Computed values

formula	space group	system	measured	theory	remark	result
InGa3Se4	P3m1	-	-	PET-OMat-S+D3(BJ) (machine-learned potential)	-	bulk modulus K 30 GPa
SnLiMg	F4̄3m, no. 216	-	-	PET-OMat-S (machine-learned potential)	-	G_Hill 12.04 GPa; Hill Young's modulus E_H 33.06 GPa; c11 60.06 GPa; c12 34.86 GPa; c44 11.69 GPa; Poisson's ratio (Voigt–Reuss–Hill average) 0.373
Cr2AlO4	I41/amd	-	-	PET-OMat-S (machine-learned potential)	doubtful	bulk modulus K 238 GPa
Se (selenium)	P3₁21, no. 152	+1.5% biaxial strain in the (0001) plane	unstrained Se (P3121): volume = 27.26 Å³/atom (diffraction)	r2SCAN+rVV10	-	V/N 27.5 A^3/atom
Na₃AsSe₄	I4̄3m, no. 217	-	-	PET-OMAD-S (machine-learned potential)	-	G_Hill 6.14 GPa; Hill Young's modulus E_H 16.93 GPa; c11 42.83 GPa; c12 13.56 GPa; c44 3.12 GPa; Poisson's ratio (Voigt–Reuss–Hill average) 0.379
ZnCdSeTe	Pmm2, no. 25	+2% biaxial strain in the (001) plane	-	Stillinger-Weber (force field)	without LO-TO splitting	maximum zone-center phonon frequency (no LO-TO splitting) 294 cm-1
tetragonal perovskite barium titanate	-	-	volume = 12.86 Å³/atom (diffraction)	PW91	-	V/N 13.3 A^3/atom
Cu5S3Se2	R3m	-	-	MACE-MPA-0 (machine-learned potential)	-	lowest zone-centre optic mode frequency (negative when imaginary) 34.40 cm-1
MoZrP₂	Imm2, no. 44	+1.5% uniaxial strain along [001]	-	PBE+rVV10L	-	V/N 16.4 A^3/atom
AlGaAs2	F-43m	-	-	GFN1-xTB (tight binding)	-	V/N 22.8 A^3/atom
Ga₂NP	P3m1, no. 156	-1% biaxial strain in the (0001) plane	-	LDA	-	V/N 15.1 A^3/atom
PdCuNa₄F₈	P1̄, no. 2	+1.6% biaxial strain in the (100) plane, other dimensions held	-	r2SCAN	-	average nearest-neighbor distance 2.041 Å; minimum first-shell distance around Na 2.261 Å; distance from Na to its farthest first-shell neighbor 2.731 Å
Li4NiPdAs4	C2/m	-	-	PBEsol	-	N(E) within ~0.2 eV of E_F 0.196 states/eV per atom
LiCaGa	P-6m2	-	-	PET-OMat-S (machine-learned potential)	-	V/N 23.5 A^3/atom
Zn₂AsBr	R3m, no. 160	+2.25% shear strain between [0001] and [1-100]	-	PET-OMat-S (machine-learned potential)	doubtful: it relaxed to a cell whose proportions differ from the given one's by over 8%; without LO-TO splitting	maximum zone-center phonon frequency (no LO-TO splitting) 256 cm-1
Ni₄As₃Bi	Pmm2, no. 25	-1% uniaxial strain along [100]	-	r2SCAN	-	N(E) within ~0.2 eV of E_F 0.562 states/eV per atom
Zn₂Hg₂SSe₃	Pm, no. 6	-	-	Stillinger-Weber (force field)	-	bulk modulus K 66 GPa
LaYH6O6	P-6	on the lattice of YInH6O6	-	PBEsol	without LO-TO splitting	maximum zone-center phonon frequency (no LO-TO splitting) 3627 cm-1
Sc2Se2Te	I-4m2	-	-	PBEsol	doubtful: the cell is unstable against strain in DFT	c11 76.09 GPa; c12 40.06 GPa; c13 43.42 GPa; c33 117.3 GPa; c44 -10.32 GPa
Al₄Ir₃	C2/m, no. 12	-	-	PBE	doubtful: the cell's symmetry or starting geometry may have kept it from a lower structure	heat of formation -0.48 eV/atom
SrCu₂SnSe₄ (copper strontium tin selenide)	Ama2, no. 40	-	-	PBEsol	-	heat of formation -0.69 eV/atom
GaIn₄As₂Sb₃	Cm, no. 8	-0.75% biaxial strain in the (100) plane	-	PET-OMAD-S (machine-learned potential)	-	strain energy per atom 0.880 meV atom⁻¹; mean in-plane stress (negative in compression) -0.626 GPa
Al3Fe	Pm-3m	-1.2% biaxial strain in the (110) plane	-	MEAM (force field)	-	strain energy per atom 2.005 meV atom⁻¹; mean in-plane stress (negative in compression) -1.837 GPa
CuPt₃	Pmmm, no. 47	-	-	PBEsol	-	heat of formation -0.05 eV/atom